Computed values

Crystal & Symmetry & Method & Cell volume per atom [A^3/atom] & observed \\
\hline
Tl2TeCl4 & P4/mmm & r2SCAN+rVV10 & 31.5 & - \\
intermetallic VRh3 & P6_3/mmc & r²SCAN & 13.4 & VRh3 (Pm-3m): volume 13.55 Å³/atom (diffraction) \\
cesium lithium mercury chloride CsLiHgCl4 & I222 & HSEsol & 32.2 & - \\
cesium cadmium scandium sulfide CsCdScS3 & R3m & r²SCAN & 25.9 & - \\
manganese arsenide Mn3As & Pm-3n & r²SCAN & 14.2 & - \\
zinc manganese oxide Zn3MnO4 & Pmc2_1 & r2SCAN+U+rVV10 & 12.1 & - \\
silver copper tantalum telluride AgCu2TaTe4 & P-42m & r2SCAN+D3 & 27.6 & - \\
Hg2GeSe4 & I-4 & r²SCAN & 27.2 & volume 25.87 Å³/atom (150 K, diffraction) \\
Be2CrO4F2 & P31m & r2SCAN+rVV10 & 9.8 & - \\
yttrium aluminum arsenide Y6Al2As7 & R-3 & r²SCAN & 23.9 & - \\
intermetallic Co2PtAl4 & P4/mmm & PBE & 14.2 & - \\
thallium aluminum fluoride Tl2AlF5 & P4/mmm & r²SCAN & 15.6 & Tl2AlF5 (Cmcm): volume 19.32 Å³/atom (diffraction) \\
calcium magnesium zinc phosphide CaMg4ZnP4 & Pm & r2SCAN+rVV10 & 19.7 & - \\
rubidium sodium gallium arsenide Rb2NaGaAs2 & Ibam & HSEsol & 28.5 & - \\
FeCrVO7 & P63 & r2SCAN+U & 16.3 & - \\
Fr2PdBr4 & P42/mnm & r2SCAN+rVV10 & 42.0 & - \\
Na4MnH6 & Im-3m & r²SCAN & 13.5 & - \\
elpasolite Rb2NaAlF6 & Fm-3m & r2SCAN+rVV10 & 13.8 & - \\
BaSO3 (barium sulfite) & P2_1/m & PBE & 17.0 & - \\
Mg8Mn2Ge5 & I4/m & r2SCAN+rVV10 & 20.6 & - \\
Rb2FeF5 & P4/mmm & r2SCAN+U & 19.1 & Rb2FeF5 (Pnma): volume 16.48 Å³/atom (diffraction) \\
Cs4Mo2O7(O2) & P1 & r2SCAN+U & 22.4 & - \\
calcium cerium oxide CaCeO3 & Pnma & r²SCAN & 14.8 & - \\
CuCoTe4 & P21/c & r2SCAN+rVV10 & 22.2 & - \\
CoHf(BO3)2 & R-3 & r2SCAN+U & 9.9 & - \\
NaIO4 & P-1 & PBE & 21.7 & NaIO4 (I41/a): volume 14.18 Å³/atom (diffraction) \\
mercury aluminum bromide Hg4AlBr4 & P-1 & r2SCAN+D4 & 31.1 & - \\
scandium copper germanide Sc3Cu4Ge4 & Immm & r²SCAN & 15.7 & - \\
La2NiCoO6 & P21/c & HSE06 & 11.4 & - \\
SrCaHf2O6 & Pmc21 & r²SCAN & 13.2 & - \\
Sn2SiO4 & C2/c & r2SCAN+U & 17.7 & - \\
intermetallic HfMnFe & Imma & PBEsol & 13.5 & - \\